DFT results

| Crystal | Space group | System | Theory | Atomic volume [Å³/atom] | measured |
|---|---|---|---|---|---|
| PtCu intermetallic | Pm-3m | - | PET-MAD-S 1.6 (machine-learned potential) | 13.5 | - |
| rutile-type manganese(II) fluoride | - | - | PBE | 13.6 | volume 13.10 Å³/atom (diffraction) |
| SrAl6ZrO12 | C2 | -2% biaxial strain in the (100) plane | rigid-ion Morse (force field) | 11.0 | - |
| NiZn$_2$MoO$_6$ (nickel zinc molybdenum oxide) | R3 | - | PBE+U | 10.9 | - |
| alpha-quartz SiO2 | P3221 | - | PET-MAD-S 1.6 (machine-learned potential) | 12.7 | volume 12.56 Å³/atom (diffraction) |
| La$_2$TiCoS$_6$ (lanthanum titanium cobalt sulfide) | Fm-3m | - | PBEsol | 18.9 | - |
| barium indate | Ima2 | - | PBEsol | 16.8 | volume 16.97 Å³/atom (diffraction) |
| rock-salt hafnium carbide | - | - | r²SCAN | 12.6 | - |